According to PBEsol, P substituting for Ni (P(Ni)) in barium nickelate (space group P6₃mc, #186) (16.7% P-doped) has a net magnetic moment of the simulation cell (spin only) of 1 Bohr magnetons.

According to AM05, ordered SrSi₀.₂₅Ge₀.₇₅F (space group Pm, #6) has a theoretical band-gap energy of 0.63 eV.

According to r²SCAN, K substituting for Li in LiO8 (space group P-1) (1 in 4) (remark: doubtful: the average over energy may be far from the value at the Fermi level itself, and can even change the other way) has an average DOS within approximately ±0.4 eV of the Fermi level of 0.284 states/eV per atom.

According to LDA, a (110) film of ZrAuGa (about 13 Å thick, with aluminum in place of the outermost gallium) has an average DOS within approximately ±0.2 eV of the Fermi level of 0.406 states/eV per atom.

At the r²SCAN level, a (101)-oriented surface of Y₄Ag (space group I4/mmm, #139) (t_film = 3.5 Å) shows a work function φ of 2.97 eV.

At the PET-OMAD-S (machine-learned potential) level, potassium tetraiodoaurate (space group P2₁/c, #14) shows an atomic volume of 38.3 Å³ per atom. Experimentally, KAuI4 (P21/c) has a volume of 38.89 Å³/atom (diffraction).

At the PBEsol level, a (100)-oriented surface of V₃Cu (space group Cmmm, #65) (t_film = 9.2 Å) shows a work function φ of 3.93 eV.

According to r²SCAN, Sc3PdGe3 (space group C2/m) has an average DOS within approximately ±0.4 eV of the Fermi level of 0.440 states/eV per atom.

At the HSE06 level, Ca₂CuZn₄Ge₃ (space group P4̄m2, #115) shows an average DOS within approximately ±0.4 eV of the Fermi level of 0.217 states/eV per atom.

According to MACE-MPA-0 (machine-learned potential), Sn3Bi6Sb2As (space group C2/m) has a Hill-averaged shear modulus GH of 17.53 GPa, an E_Hill of 46.53 GPa, a largest normal-mode wavenumber at the simulation cell's Brillouin-zone center of 108.5 cm^-1, a νH of 0.327, a longitudinal wave velocity of the polycrystalline aggregate of 2.828 km s⁻¹ and a transverse wave speed cT in a polycrystalline solid of 1.434 km s⁻¹.

At the HSE06 level, Y6PdCu5 (space group Cmmm) shows an average DOS within approximately ±0.4 eV of the Fermi level of 0.545 states/eV per atom.

According to HISS, a sheet of ZrSnTe4 (space group P2/m) (1 layer) has a work function φ of 5.68 eV.

According to PBEsol, Ni substituting for Ga in SrGaSi (space group P-6m2) (1 in 8) has a substitution energy E_sub of -0.37 eV.

At the PBEsol level, a (100)-oriented surface of dicopper tin trisulfide (space group Cmc2₁, #36) (t_film = 11.4 Å) shows an ionization energy of 4.87 eV. Experiment gives Cu2SnS3 (Cc) an ionisation energy of 5.18 eV (powder, photoemission yield spectroscopy).

At the HSE06 level, the (100) surface of Ca2BiF (space group P4/nmm) (11.6 Å film) shows an EA of 2.17 eV.

At the r²SCAN+rVV10+SOC level, a (001)-oriented surface of Ti₂TaW₂Mo₄ (space group C2/m, #12) (t_film = 13.4 Å) shows a work function φ of 4.68 eV.

At the r²SCAN level, a (001)-oriented surface of stishovite (silica) (space group P4₂/mnm, #136) (t_film = 9.4 Å) shows an ionization energy of 7.01 eV. Measurements on SiO2 (amorphous) find an ionisation energy of 9.4 eV.

At the r²SCAN level, a (100)-oriented surface of YRu₂GeSi (space group I4mm, #107) (t_film = 6.2 Å) shows an average DOS within approximately ±0.2 eV of the Fermi level of 0.643 states/eV per atom.

According to HSE06, Hf₃PtCu₂Zn₃ (space group P6̄2m, #189) has an average DOS within approximately ±0.4 eV of the Fermi level of 0.571 states/eV per atom.

At the BLYP level, a neutral P vacancy defect (Vac(P)) in CaPtP (space group P2₁3, #198) (supercell size: 24 atoms, reference: pure elements) (remark: doubtful: it includes the strain energy of another functional's geometry) shows a ΔEf of 1.25 eV.

At the r²SCAN level, Zr₈C₃N₅ (space group Cm, #8) shows an average DOS within approximately ±0.4 eV of the Fermi level of 0.250 states/eV per atom.

At the r²SCAN level, Zr substituting for Hf (Zr(Hf)) in Ba₂LaHfO₆ (space group C2/m, #12) (1/4 substitution) shows an average DOS within approximately ±0.4 eV of the Fermi level of 0.877 states/eV per atom.

According to PBEsol, neutral antisite As on the Ga sublattice (As(Ga)) (site 6 of 8) in ordered GaP₀.₂₅As₀.₃₇₅Sb₀.₃₇₅ (space group Pm, #6) (supercell size: 32 atoms, reference: pure elements) has a ΔEf of 1.65 eV.

According to PET-MAD-S 1.6 (machine-learned potential), Zr₄NbZn₅ (space group P4/mmm, #123) has a heat of formation of -0.27 eV/atom.

According to HSE06, Pt substituting for Au (Pt(Au)) in Zr₂AuAg (space group I4/mmm, #139) (1/8 substitution) has a substitution energy E_sub of -1.00 eV.

At the r²SCAN level, a (101)-oriented surface of FeCo₃Ga₂ (space group P4/mmm, #123) (t_film = 10.8 Å) shows an average DOS within approximately ±0.2 eV of the Fermi level of 0.430 states/eV per atom and a highest spin moment of any atom of 3.169 Bohr magnetons.

At the HSE06 level, Ag substituting for Pt (Ag(Pt)) in BaPtSnGe₂ (space group I4mm, #107) (1/5 substitution) shows an average DOS within approximately ±0.4 eV of the Fermi level of 0.299 states/eV per atom.

According to vdW-DF3-opt1, a (101)-oriented surface of Na₄SnSe₄ (space group P4̄2₁c, #114) (t_film = 10.8 Å) has an ionization energy of 4.87 eV.

According to PBEsol, a (010) film of TaWMo₂ (around 9 Å in thickness, indices relative to the ordered structure's axes, outermost Mo exchanged for Ru) has a work function φ of 4.65 eV.

According to r²SCAN, Zn substituting for Cu (Zn(Cu)) in Y₃Cu₄Si₄ (space group C2/m, #12) (1/12 substitution) has a substitution energy E_sub of 0.07 eV.

According to r²SCAN+SOC, Zr6CoSn2 (space group P-62m) has an average DOS within approximately ±0.4 eV of the Fermi level of 0.971 states/eV per atom.

At the r²SCAN level, Co substituting for Cu (Co(Cu)) (next to 8 Al and 2 Ru) in RuIrCu₂Al₈ (space group P422, #89) (1/8 substitution) shows an average DOS within approximately ±0.4 eV of the Fermi level of 0.409 states/eV per atom.